Calculated properties

Crystal  Symmetry  System  Theory  Remark  Vacuum work function [eV]  expt.
tetragonal ordered In0.5Ga0.5Se  P4/mmm  (110) surface plane, thickness t = 11.5 Å  DFT-PBE  -  4.56  -
ordered Hf0.5Zr0.5  -  film, in (11-20) orientation,, approximately 10 Å thick, with Mg on the outermost Hf sites  AM05  -  2.70  -
vanadium dioxide(R)  -  (100) surface plane, thickness t = 11.5 Å  revPBE  -  5.70  VO2 (P21/c): work function = 4.81 eV
palladium  -  film, in (111) orientation,, approximately 13 Å thick, with Ru on the outermost Pd sites  DFT-PBEsol  -  5.39  -
monoclinic MoW2N3  Cm  (010) surface plane, thickness t = 8.6 Å  DFT-PBE  -  4.43  -
L10 CuNi  -  (110) surface plane, thickness t = 10.3 Å  DFT-r2SCAN  -  4.88  -
hexagonal sodium bismuthide  P63/mmc  (0001) surface plane, thickness t = 5.6 Å  DFT (LDA)  -  3.79  -
Ir2Cu  I4/mcm  (101) surface, 7.1 Å film  DFT-PBEsol  -  4.80  -
C  R-3m  sheet, 5 layers  r2SCAN+rVV10  doubtful  4.33  C (graphene, P63/mmc): work function = 4.6 eV (monolayer)
CdPtY  -  film, in (110) orientation,, approximately 8 Å thick, with Zn on the outermost Cd sites  DFT-PBEsol  -  3.64  -
HfSnS2Se2  Pm  sheet, 1 layer  HSE03  doubtful  6.14  -
MoAg  P21/m  (010) surface, 10.2 Å film  DFT-PBEsol  -  4.61  -
2H-TaS2  P63/mmc  sheet, 3 layers  DFT-r2SCAN  -  6.10  TaS2 (P63/mmc): work function = 5.6 eV
rhombohedral B2AsSb  R3m  (11-20) surface plane, thickness t = 5.3 Å  DFT-PBE  -  5.29  -
1T-titanium diselenide  -  two-dimensional crystal, 1-layer  DFT-PBE  -  5.36  -
rhombohedral Si3C  R3m  (11-20) surface plane, thickness t = 6.6 Å  DFT (LDA)  -  4.95  -
TiNbMo2  Imm2  (010) surface, 8.8 Å film  DFT (LDA)  -  4.33  -
tetragonal iron telluride  -  two-dimensional crystal, 1-layer  rev-vdW-DF2  -  4.43  FeTe (P4/nmm): work function = 4.43 eV (film, 10 layers, (001) face, UPS)
rhombohedral Al2NP  R-3m  (11-20) surface plane, thickness t = 7.8 Å  DFT-PBEsol  -  4.66  -
monoclinic BaPSe3  P21/c  (010) surface plane, thickness t = 16.3 Å  PBE+D3  -  4.32  -
Ta3CN2  Amm2  (010) surface, 13.8 Å film  DFT-PBE  -  4.41  -
hcp cobalt  P63/mmc  (0001) surface plane, thickness t = 14.1 Å  DFT-PBEsol  -  4.91  work function = 5.1 eV (hcp, (0001) face, 300 K, photoemission)
InSbTe3  -  neutral Sb vacancy in a sheet, 20-atom cell  DFT-PBEsol  doubtful  4.99  -
Co2Ru  -  film, in (100) orientation,, film thickness ca. 9 Å, Miller–Bravais indices {10-12} in the hexagonal parent, Al substitution at the outermost Co positions  DFT-PBEsol  -  4.48  -
palladium ditelluride  -  film, in (10-10) orientation,, approximately 10 Å thick, with Se on the outermost Te sites  DFT-PBEsol  -  5.28  -
copper(II) bromide  -  two-dimensional crystal  PBE+D3(BJ)  doubtful  5.70  -
SnMg  -  film, in (100) orientation,, thickness t ≈ 11 Å (ordered-cell indices), Ag substitution at the outermost Mg sites  PBE+SOC  -  4.13  -
CeFeCoGe2  I-4m2  (100) surface, 6.0 Å film  DFT-PBEsol  doubtful  3.85  -
PtNiGeSi  Pmc21  (010) surface, 17.7 Å film  DFT-PBE  -  4.78  -
tetragonal AlCo2Ta  P4/mmm  (110) surface plane, thickness t = 7.9 Å  DFT-PBEsol  -  4.57  -
rhombohedral Ni3Ir  R-3m  (11-20) surface plane, thickness t = 6.5 Å  r2SCAN+rVV10  doubtful  4.55  -
tetragonal Ag3Mg  I4/mmm  (100) surface plane, thickness t = 8.2 Å  DFT-PBE  -  3.75  -